Calculated properties

formula  space group  case  theory  remark  result  experiment
SiAsS₃  C2/m, No. 12  -  B3PW91  -  computed direct gap Eg,dir 2.844 eV; median of the optical transition energies 5.429 eV  -
FeBi₂O₆  Pnnm, No. 58  external pressure of 20 GPa  DFT-PBEsol  -  D(E) averaged from about 0.4 eV below to about 0.4 eV above EF 0.357 states/eV per atom; spin polarization near the Fermi level -26.65 %; maximum site-projected spin moment 0.607 Bohr magnetons  -
orthorhombic tridymite (SiO₂)  C222₁, No. 20  +1.8% shear, axes [001] and [100]  DFT-r2SCAN  -  computed electronic band gap 6.3 eV  unstrained SiO2 (phase not stated): band gap = 9.0 eV (indirect)
Ru₃In₂B₂  Cmmm, No. 65  -  DFT-r2SCAN  -  elastic-constant Debye temperature TD 355.6 K  -
KLiSe  P4/nmm, No. 129  -  MS2  -  electron effective mass 0.31 m0  -
VZnGa  P6₃/mmc, No. 194  external pressure of 1.5 GPa  DFT-HSE06  doubtful  V/N 15 Å³ per atom  -
Ba3In2O5Se  P4/mmm  -  DFT-PBEsol  without LO-TO splitting  top zone-centre optical mode 675 cm^-1  -
LiGaO₂  R-3m, No. 166  -  DFT-PBEsol  -  V/N 11 Å³ per atom  LiGaO2 (Pna21): volume = 10.75 Å³/atom (diffraction)